Calculated properties

PET-OMAD-S (machine-learned potential) run on ordered Zr₂N₂Te₀.₇₅Se₀.₂₅ in Imm2 finished: bulk elastic modulus = 141 GPa
DFT (r2SCAN) run on alpha-FeSO₄ in Cmcm, neutral iron on the sulfur site, 36-atom cell finished: mean outward NN displacement Δr around the defect = 0.374 Å, max. displacement of host atoms = 0.384 Å
DFT (r2SCAN) run on Y5Bi4Se in I4/m finished: V/N = 30 A^3/atom
N12 run on MgLaPd₂ in R3̄m, neutral palladium vacancy, 64-atom cell, from the pure elements (remark: doubtful: it includes the strain energy of another functional's geometry) finished: E_f = 1.7 eV
DFT (r2SCAN) run on SnSi₂As₄ in P4̄2m, neutral arsenic on the tin site, 28-atom cell, from the pure elements finished: E_f = 0.7 eV
hybrid DFT (HSE06) run on chalcopyrite GaAlAs2 in I-42d, (110) surface, 18.0 Å film finished: VBM depth below vacuum = 5.6 eV
hybrid DFT (HSE06) run on Zr₇C₃N₄ in Cm finished: density of states within about 0.4 eV of the Fermi energy = 0.192 states/eV per atom
r2SCAN-L run on Ti₃Bi in Pm3̄n, magnesium incorporated on the bismuth sublattice, 1 in 8 finished: density of states within about 0.4 eV of the Fermi energy = 1.529 states/eV per atom
DFT (r2SCAN) run on antifluorite Rb₂O in Fm3̄m finished: V/N = 26 A^3/atom [observed: volume = 25.52 Å³/atom (diffraction)]
DFT (r2SCAN) run on CaF2 in Fm-3m, O substituting for F, 6.25% O finished: net spin magnetization integrated over the cell = 1 Bohr magnetons, highest spin moment of any atom = 0.882 Bohr magnetons
BEEF-vdW run on Ba4TeI4 in C2/m, (010) surface, 4.9 Å film (remark: doubtful: it includes the strain energy of another functional's geometry) finished: specific surface energy = 0.3 J m⁻²
DFT-PBEsol run on ordered W₀.₅Mo₀.₅Ge₂ in Cmmm finished: density of states within about 0.4 eV of the Fermi energy = 0.258 states/eV per atom